Simulation summary

CaLaCuGa (F-43m) | HSE06 hybrid DFT (remark: without LO-TO splitting) | highest phonon wavenumber at q = 0 (without LO–TO splitting) 177 1/cm
GaSc2YN4 (Cmmm) | PET-OMat-S (machine-learned potential) (remark: without LO-TO splitting) | highest phonon wavenumber at q = 0 (without LO–TO splitting) 602 1/cm
Al3NiRu2 (P-3m1) | HSE12s (remark: without LO-TO splitting) | highest phonon wavenumber at q = 0 (without LO–TO splitting) 365 1/cm
In2CdSe4 (I4/m) | r2SCAN meta-GGA (remark: without LO-TO splitting) | highest phonon wavenumber at q = 0 (without LO–TO splitting) 235 1/cm
In3IrLa (I4mm) | HSE06 hybrid DFT (remark: without LO-TO splitting) | highest phonon wavenumber at q = 0 (without LO–TO splitting) 190 1/cm
AsF3 (Pna21), under an applied pressure of 4.5 GPa | PET-MAD-S 1.6+D3(BJ) (machine-learned potential) (remark: without LO-TO splitting) | highest phonon wavenumber at q = 0 (without LO–TO splitting) 682 1/cm
P2S3 (P21/c) | r²SCAN+D3(BJ) (remark: without LO-TO splitting) | highest phonon wavenumber at q = 0 (without LO–TO splitting) 512 1/cm
c-BN, (111)-plane biaxial strain: +0.5% | GGA-PBEsol (remark: without LO-TO splitting) | highest phonon wavenumber at q = 0 (without LO–TO splitting) 1046 1/cm; vs experiment: unstrained BN (zinc blende, F-43m): highest zone-centre phonon 1055 cm⁻¹ (UV Raman)
TiK2Cs2Te4 (C222) | r2SCAN meta-GGA (remark: without LO-TO splitting) | highest phonon wavenumber at q = 0 (without LO–TO splitting) 284 1/cm
NaGeCl3 (R3c), (0001)-plane biaxial strain: +2.25% | r2SCAN meta-GGA (remark: without LO-TO splitting) | highest phonon wavenumber at q = 0 (without LO–TO splitting) 310 1/cm
Cd2Si2PSbAs2 (C2), +1% uniaxial strain along [010] | HSE06 hybrid DFT (remark: without LO-TO splitting) | highest phonon wavenumber at q = 0 (without LO–TO splitting) 459 1/cm
PdPtIn2 (Fm-3m) | GGA-PBEsol (remark: without LO-TO splitting) | highest phonon wavenumber at q = 0 (without LO–TO splitting) 148 1/cm
NbN (I41md) | GGA-PBEsol (remark: without LO-TO splitting) | highest phonon wavenumber at q = 0 (without LO–TO splitting) 586 1/cm
TaMo5 (P2/m), +2% uniaxial strain along [100] | EAM (force field) (remark: without LO-TO splitting) | highest phonon wavenumber at q = 0 (without LO–TO splitting) 274 1/cm
Al4NP2Bi (Pmm2), cell parameters taken from Ga4NP2Bi | HSE06 hybrid DFT (remark: without LO-TO splitting) | highest phonon wavenumber at q = 0 (without LO–TO splitting) 492 1/cm
Si3C (P-3m1) | CHGNet 0.3.0 (machine-learned potential) (remark: doubtful: it relaxed to a cell whose proportions differ from the given one's by over 8%; without LO-TO splitting) | highest phonon wavenumber at q = 0 (without LO–TO splitting) 661 1/cm
ordered Mg0.375Cd0.625S (R3m) | GGA-PBEsol (remark: without LO-TO splitting) | highest phonon wavenumber at q = 0 (without LO–TO splitting) 383 1/cm
ZrHgCu2Se2Te2 (Fmm2), (100)-plane biaxial strain: +2% | PET-OMat-S (machine-learned potential) (remark: without LO-TO splitting) | highest phonon wavenumber at q = 0 (without LO–TO splitting) 237 1/cm
Ta2BP (P63/mmc) | GGA-PBEsol (remark: without LO-TO splitting) | highest phonon wavenumber at q = 0 (without LO–TO splitting) 666 1/cm
Pt2TiSe4Te2 (P-3m1), +2% [11-20] uniaxial strain | r²SCAN+D3(BJ) (remark: without LO-TO splitting) | highest phonon wavenumber at q = 0 (without LO–TO splitting) 272 1/cm
In2AlAs2Bi (Cm) | GGA-PBEsol (remark: without LO-TO splitting) | highest phonon wavenumber at q = 0 (without LO–TO splitting) 335 1/cm
Mo2ZrN (P4/nmm) | PET-MAD-S 1.6 (machine-learned potential) (remark: without LO-TO splitting) | highest phonon wavenumber at q = 0 (without LO–TO splitting) 562 1/cm
Ga3RhLa (I4mm) | GGA-PBEsol (remark: without LO-TO splitting) | highest phonon wavenumber at q = 0 (without LO–TO splitting) 242 1/cm
PdRb2F3Cl (Amm2), [001], [010] shear strain component = +2.25% | GGA-PBEsol (remark: without LO-TO splitting) | highest phonon wavenumber at q = 0 (without LO–TO splitting) 510 1/cm